First-principles data

Al3NiRu2 (Cmmm), (001)-plane biaxial strain: +1.5% by DFT (LDA) (remark: doubtful: the average over energy may be far from the value at the Fermi level itself, and can even change the other way) → near-Fermi-level density of states (DOS, window half-width ≈ 0.2 eV) 0.288 states/eV per atom
NbTa3TiC5 (R3m) by RPBE → near-Fermi-level density of states (DOS, window half-width ≈ 0.2 eV) 0.289 states/eV per atom
rock-salt SiC by DFT (LDA) → near-Fermi-level density of states (DOS, window half-width ≈ 0.2 eV) 0.123 states/eV per atom, total energy with respect to the R3m structure 670.0 meV per atom
Al2PtCo (P4/mmm) by DFT-PBE → near-Fermi-level density of states (DOS, window half-width ≈ 0.2 eV) 0.327 states/eV per atom, average Fermi velocity 6.802 10⁵ m/s, electron spin polarization in an energy window around EF 24.74 %, largest local spin magnetic moment μ_spin 0.784 μ_B
α-Ti (P63/mmc) by DFT-PBEsol → near-Fermi-level density of states (DOS, window half-width ≈ 0.2 eV) 1.068 states/eV per atom, average Fermi velocity 2.742 10⁵ m/s, free-carrier plasma energy averaged over all directions 3.948 eV, in-plane Drude plasma frequency 3.913 eV, Drude plasma energy ħω_p along the c axis 4.017 eV, ρ × λ (directional average) 11.36 10⁻¹⁶ Ω m²; vs lab value: plasma energy = 2.52 eV (Drude fit by eye to infrared optical constants)
CdGePAs (R3m) by rev-vdW-DF2 → near-Fermi-level density of states (DOS, window half-width ≈ 0.2 eV) 0.358 states/eV per atom, average Fermi velocity 3.837 10⁵ m/s
AlGaNAs (P3m1), with the lattice vectors of GaAlNP by DFT-PBE → near-Fermi-level density of states (DOS, window half-width ≈ 0.2 eV) 0.092 states/eV per atom
ordered Mg0.2Cd0.4Zn0.4Te (C2/m) by DFT-PBE → near-Fermi-level density of states (DOS, window half-width ≈ 0.2 eV) 0.398 states/eV per atom
Al2YKSb2 (Pmm2), pressurized to 3 GPa by DFT (LDA) (remark: doubtful) → near-Fermi-level density of states (DOS, window half-width ≈ 0.2 eV) 0.326 states/eV per atom
Al3Ag (Pm-3m) by DFT-PBE → near-Fermi-level density of states (DOS, window half-width ≈ 0.2 eV) 0.343 states/eV per atom, average Fermi velocity 13.28 10⁵ m/s, free-carrier plasma energy averaged over all directions 10.25 eV, ρ × λ (directional average) 6.729 10⁻¹⁶ Ω m²
RuAl (P4/mmm), on the lattice of RuNi by DFT-PBE → near-Fermi-level density of states (DOS, window half-width ≈ 0.2 eV) 0.981 states/eV per atom, average Fermi velocity 5.163 10⁵ m/s
Hf6BSn2 (P-62m) by WC → near-Fermi-level density of states (DOS, window half-width ≈ 0.2 eV) 0.477 states/eV per atom
WK2Cl6 (Fm-3m), (001)-plane biaxial strain: -1% by DFT-PBE → near-Fermi-level density of states (DOS, window half-width ≈ 0.2 eV) 1.226 states/eV per atom, energy relative to the unstrained structure 0.416 meV per atom, direction-averaged in-plane stress σip (positive for tension) -0.197 GPa
Pd2SrAs2 (I4/mmm) by DFT (r2SCAN) → near-Fermi-level density of states (DOS, window half-width ≈ 0.2 eV) 0.390 states/eV per atom
AgCoGe2 (Pmn21) by DFT-PBEsol → near-Fermi-level density of states (DOS, window half-width ≈ 0.2 eV) 0.522 states/eV per atom
VWS2Te2 (P-6m2), with the lattice vectors of WMoS2Te2 by rev-vdW-DF2 → near-Fermi-level density of states (DOS, window half-width ≈ 0.2 eV) 0.433 states/eV per atom, electron spin polarization in an energy window around EF -29.86 %, largest local spin magnetic moment μ_spin 0.742 μ_B
Ag2FBr (Amm2), pressurized to 12 GPa by DFT-PBEsol → near-Fermi-level density of states (DOS, window half-width ≈ 0.2 eV) 0.047 states/eV per atom
VNbO4 (Cmmm), +1% biaxial strain in the (010) plane by DFT-PBE → near-Fermi-level density of states (DOS, window half-width ≈ 0.2 eV) 0.577 states/eV per atom, electron spin polarization in an energy window around EF 84.23 %, largest local spin magnetic moment μ_spin 1.537 μ_B
ReSnTe4 (P-6m2) by DFT-PBE → near-Fermi-level density of states (DOS, window half-width ≈ 0.2 eV) 0.675 states/eV per atom
NbHf2 (P-3m1) by DFT-PBE → near-Fermi-level density of states (DOS, window half-width ≈ 0.2 eV) 0.991 states/eV per atom
TaW3Mo3 (Cm) by DFT-PBE → near-Fermi-level density of states (DOS, window half-width ≈ 0.2 eV) 0.451 states/eV per atom
HfVS4 (P2/m) by PBE+D3(BJ) → near-Fermi-level density of states (DOS, window half-width ≈ 0.2 eV) 0.457 states/eV per atom, electron spin polarization in an energy window around EF 85.18 %, largest local spin magnetic moment μ_spin 0.944 μ_B
Fe4ZrBaP4 (C2/m), (100)-plane biaxial strain: +1.6% by DFT-PBEsol → near-Fermi-level density of states (DOS, window half-width ≈ 0.2 eV) 0.654 states/eV per atom
Tc2Al (I4/mmm), -0.75% uniaxial strain along [001] by DFT-PBEsol → near-Fermi-level density of states (DOS, window half-width ≈ 0.2 eV) 0.541 states/eV per atom, average Fermi velocity 4.368 10⁵ m/s, energy relative to the unstrained structure 0.463 meV per atom, uniaxial stress (+ tensile, − compressive) -1.226 GPa
MoTiSnSe6 (Cm) by rev-vdW-DF2 (remark: doubtful) → near-Fermi-level density of states (DOS, window half-width ≈ 0.2 eV) 0.447 states/eV per atom
SnTe (R-3m), with the lattice vectors of GeTe by LAK (remark: doubtful) → near-Fermi-level density of states (DOS, window half-width ≈ 0.2 eV) 0.177 states/eV per atom
Ru3ZrC (Pm-3m), shear strain of +4.5% between the [001] and [110] directions by DFT-PBE → near-Fermi-level density of states (DOS, window half-width ≈ 0.2 eV) 0.314 states/eV per atom, energy relative to the unstrained structure 12.02 meV per atom, τ 6.282 GPa
MoNbSe2Te2 (P-6m2), (0001)-plane biaxial strain: +1% by rev-vdW-DF2 → near-Fermi-level density of states (DOS, window half-width ≈ 0.2 eV) 0.575 states/eV per atom, energy relative to the unstrained structure 2.105 meV per atom, direction-averaged in-plane stress σip (positive for tension) 1.594 GPa
SnBaO2S (P4/mmm), pressurized to 2 GPa by DFT-PBE (remark: doubtful) → near-Fermi-level density of states (DOS, window half-width ≈ 0.2 eV) 0.084 states/eV per atom
TiHf2Se6, two-dimensional (2D) nanosheet, -1% uniaxial strain along the shortest lattice vector by DFT-PBEsol → near-Fermi-level density of states (DOS, window half-width ≈ 0.2 eV) 0.214 states/eV per atom, energy relative to the unstrained structure 0.838 meV per atom, uniaxial membrane stress (negative in compression) -0.622 N/m
CoFe3B4 (Pm) by DFT-PBEsol → near-Fermi-level density of states (DOS, window half-width ≈ 0.2 eV) 0.714 states/eV per atom, electron spin polarization in an energy window around EF -74.19 %, largest local spin magnetic moment μ_spin 1.194 μ_B
Al5Cu3Co (P2/m), pressurized to 4 GPa by DFT-PBE → near-Fermi-level density of states (DOS, window half-width ≈ 0.2 eV) 0.421 states/eV per atom, electron spin polarization in an energy window around EF -8.01 %